At the MACE-MPA-0+D3(BJ) (machine-learned potential) level, MgZn3O4 in P-4m2 shows an E<sub>form</sub> of -1.89 eV per atom.
At the r²SCAN level, vacancy-ordered double perovskite Cs2HfBr6 in Fm-3m shows a highest zone-center phonon frequency of the computed cell of 199.8 cm^-1.
At the r²SCAN level, HgSSe<sub>4</sub>Zn<sub>4</sub> in R3m (+1% biaxial strain in the (10-10) plane) shows an average volume per atom of 23.6 Å³/atom.
In the lab, AlTi (P4/mmm) shows a formation enthalpy of -17.4 kcal/mol (298 K). At the r²SCAN-L level, AlTi in Pnma shows an E<sub>form</sub> of -0.42 eV per atom.
According to r²SCAN, BaIr2As2 in I4/mmm has a density of states N(E) averaged over approximately E<sub>F</sub> ± 0.2 eV of 0.518 states/eV per atom.
Experiment gives unstrained AgAlS2 (I-42d) a volume of 20.80 Å³/atom (diffraction). According to HSE06, chalcopyrite AgAlS<sub>2</sub> (-1.2% biaxial strain in the (001) plane) has an average volume per atom of 21.2 Å³/atom.
According to r²SCAN, CdCo<sub>2</sub>P<sub>2</sub> in I4/mmm (+0.75% biaxial strain in the (100) plane) has a density of states N(E) averaged over approximately E<sub>F</sub> ± 0.2 eV of 0.613 states/eV per atom, an E(ε) − E(0) of 1.180 meV/atom and a mean in-plane normal stress in the tension-positive convention of 1.904 GPa.
At the DD-r²SCANH level, Ti2N2O in I4/mmm shows a theoretical minimum direct band gap of 2.247 eV.